Simulation summary

GGA-PBEsol predicts that a (101̄0)-oriented surface of trigonal GaTaHfC (P3̄m1) (13.7 Å film) has a density of states within about 0.2 eV of the Fermi energy of 0.435 states/eV per atom.

GGA-PBEsol predicts that tetragonal Al₂PdPtCa (P4/nmm) has a density of states within about 0.4 eV of the Fermi energy of 0.494 states/eV per atom.

PBEsol+DMFT predicts that a neutral S-on-Ni antisite (site 1 of 2) in LiNiSO4F (P-1) (32-atom cell) has a largest local d moment surviving at long times in the paramagnet of 1.901 Bohr magnetons and a maximum instantaneous local moment of a d shell of 1.927 Bohr magnetons.

PET-MAD-S 1.6 (machine-learned potential) predicts that a neutral Ge vacancy defect (Vac_Ge) (site 3 of 4) in tetragonal SnGe₇ (P4̄m2) (32-atom cell, Ge-rich) has an E_f of 2.52 eV.

r2SCAN meta-GGA gives monoclinic Zn₂CdMgS₄ (Cm) a calculated bandgap of 2.23 eV.

HSE06 hybrid DFT predicts that orthorhombic Bi₂Co₂TaSc (Pmn2₁) has a calculated E_g (direct) of 1.093 eV.

HSE06 hybrid DFT gives Cd replacing Al (Cd_Al) (site 2 of 2) in monoclinic Al₃Ru₈Ti₅ (P2/m) (1 in 6) a density of states within about 0.4 eV of the Fermi energy of 0.295 states/eV per atom.

OFR2 gives P replacing Te (P_Te) (7-fold site) in orthorhombic Sc₇Si₂Te₂ (Imm2) (1 in 6) (remark: doubtful: it includes the strain energy of another functional's geometry) a ΔE_sub of -0.35 eV.

PET-OMat-S (machine-learned potential) gives a (101̄1)-oriented surface of trigonal Ni₂H (P3̄m1) (9.6 Å film) a γ_surf of 1.54 J m-2.

When InP (F-43m) is measured, the volume is 25.41 Å³/atom (diffraction). GGA-PBEsol gives wurtzite InP (P63mc) a volume of 25.4 Å3/atom.

r2SCAN meta-GGA predicts that S replacing O (S_O) in tetragonal MoCs₂OCl₅ (I4mm) (1 in 4) has an a-axis length of 7.299 Å, a c-axis length of 10.28 Å, a mean nearest-neighbor distance d_NN of the dopant site of 2.129 Å and a ΔV/V (per-atom volumes) of 0.489 %.

GGA-PBEsol predicts that a (1 0 0)-oriented surface of tetragonal In₂CuPSe₂ (I4̄m2) (10.3 Å film) has an electron affinity χ of 4.46 eV.

SevenNet-0+D3(BJ) (machine-learned potential) predicts that rhombohedral In₄Ca₂SrO₉ (R32) has a compression modulus of 127 GPa.

r2SCAN meta-GGA gives the (110) surface of TaMo2Si6 (C2/m) (8.5 Å film) an average nearest-neighbor distance of 2.515 Å, a distance between the top and bottom atomic planes of the slab of 7.940 Å and a closest atom–atom distance of 2.427 Å.

r2SCAN meta-GGA gives a (1 0 1)-oriented surface of tetragonal Ru₃MnV₂ (P4/mmm) (11.3 Å film) (remark: not the ground state) an average nearest-neighbor distance of 2.508 Å, a distance between the top and bottom atomic planes of the slab of 10.31 Å and a closest atom–atom distance of 2.302 Å.

Experiment gives Ni (fcc, Fm-3m) a saturation moment per atom of 0.606 μB (0 K). DFT-LDA gives hexagonal close-packed nickel a magnetization M of 0.59 Bohr magnetons per atom.

GGA-PBEsol gives a neutral La vacancy defect (Vac_La) in tetragonal La₂AsSe (I4₁/amd) (32-atom cell, from the pure elements) an E_f of 3.75 eV.

HISS gives a (0 1 0)-oriented surface of monoclinic CuBaSbSe₃ (P2₁/m) (8.2 Å film) (remark: doubtful: it includes the strain energy of another functional's geometry) a γ_surf of 0.30 J m-2.

GGA-PBEsol predicts that rhombohedral Al₂Cu₂Pt₃ (R3m) has a density of states within about 0.4 eV of the Fermi energy of 0.456 states/eV per atom.

HSE12+SOC predicts that a (1 1 0)-oriented surface of orthorhombic Ca₃BaGe₂ (Pmc2₁) (4.3 Å film) has an electron affinity χ of 1.94 eV.

r2SCAN meta-GGA predicts that Sb substituting for Sn (8-fold site) in Sr5Sn3 (Fmmm) (1 in 12) has a ΔE_sub of -1.16 eV.

PET-OMat-S (machine-learned potential) predicts that I replacing Te (I_Te) (next to 1 Cd and 3 Mg) in trigonal Cd₃Mg₃S₄Te₂ (P3m1) (1 in 8) has a ΔE_sub of 0.00 eV.

SCAN+rVV10 predicts that Co replacing Cu (Co_Cu) (site 6 of 6) in monoclinic Cu₁₁Sb₃ (Pm) (1 in 22) (remark: doubtful) has a M_tot per cell of 1.9 Bohr magnetons.

r2SCAN meta-GGA predicts that rhombohedral V₂MgSr₂O₈ (R3̄m) has a CBM effective mass of 2.10 m₀.

PET-OMat-S (machine-learned potential) predicts that a neutral Hf vacancy in HfIr2In (I4/mmm) (32-atom cell, from the pure elements) has an E_f of 4.19 eV.

r2SCAN meta-GGA gives Ag replacing Ir (Ag_Ir) (12-fold site) in tetragonal Ir₃HfY₂ (P4/mmm) (1 in 27) (remark: doubtful) a density of states within about 0.4 eV of the Fermi energy of 0.421 states/eV per atom.

BEEF-vdW gives neutral interstitial Mn (Mnᵢ) in trigonal MnFrO₆At (P312) (27-atom cell, from the pure elements) (remark: not the ground state; doubtful: it includes the strain energy of another functional's geometry) an E_f of 1.14 eV.

SevenNet-l3i5 (machine-learned potential) gives tetragonal Cd₄MgO₅ (I4̄) a C44 of 38.67 GPa, a ν_VRH of 0.391, a longitudinal sound velocity v_l (polycrystalline) of 4.795 km s⁻¹, an aggregate shear-wave velocity V_S of 2.028 km s⁻¹ and a Debye temperature (elastic) of 270.7 K.

BEEF-vdW gives a neutral Te vacancy defect (Vac_Te) (site 2 of 2) in triclinic Y₆Si₂SbTe₃ (P1̄) (36-atom cell, from the pure elements) (remark: doubtful: it includes the strain energy of another functional's geometry) an E_f of 3.89 eV.

GGA-PBEsol gives Ti6CN3 (P21/m) a compression modulus of 221 GPa.

r2SCAN meta-GGA predicts that a (112̄0)-oriented surface of trigonal WHfSi₂C₄ (P3m1) (8.0 Å film) has an IP of 4.10 eV.

r2SCAN meta-GGA gives a neutral Cr vacancy defect (Vac_Cr) in tetragonal CrMnYSi₂ (I4̄m2) (25-atom cell) a density of states within about 0.4 eV of the Fermi energy of 0.395 states/eV per atom, a spin polarization near E_F of -10.93 %, a M_tot per cell of 4.295 Bohr magnetons and a largest single-site spin moment (m_max) of 3.460 Bohr magnetons.